Simulation summary

LuScCu₂O₂Se₂ (P4mm, no. 99)
functional: TASK
calculated band gap: 1.80 eV

NaAlSi (P6̄m2, no. 187)
functional: optB88-vdW
calculated band gap: 0.00 eV
experimental value: NaAlSi (P4/nmm): band gap 0 eV (a metal, no gap)

Ti₂MoNi (P4/mmm, no. 123)
functional: r²SCAN+SOC
calculated band gap: 0.00 eV

AlIn3SnO8 (Cm)
functional: HSE06
calculated band gap: 3.16 eV

TiNb₂CoIr₂Al₆ (Cmmm, no. 65)
functional: r²SCAN
calculated band gap: 0.00 eV

Pt₅In (P6̄2m, no. 189), -1.6% (0001) biaxial strain
functional: HSE06
calculated band gap: 0.00 eV

W₂IrPt (Cmmm, no. 65)
functional: HSE06
calculated band gap: 0.00 eV

MgThI6 (P-31m)
functional: DD-r²SCANH
calculated band gap: 4.39 eV

SnPSe (Immm)
functional: optPBE-vdW
calculated band gap: 0.25 eV

WNb₂Mo₃ (Amm2, no. 38)
functional: r²SCAN
calculated band gap: 0.00 eV

Pb₂MgSSe₂ (Imm2, no. 44)
functional: HSEsol+SOC
calculated band gap: 0.42 eV

LaHfPd₂ (P4/mmm, no. 123)
functional: HSE06
calculated band gap: 0.00 eV

Sr2RuGa (R3m), +0.75% biaxial strain in the (0001) plane
functional: HSE06
calculated band gap: 0.00 eV

Rb3Cu2I5 (Immm)
functional: M05
calculated band gap: 4.28 eV

Cu2CrS4 (I-42m), at 8 GPa
functional: r²SCAN+rVV10
calculated band gap: 0.39 eV

Ag₃AuTeSe (R3, no. 146), +1.6% (0001) biaxial strain
functional: M08-HX
calculated band gap: 3.71 eV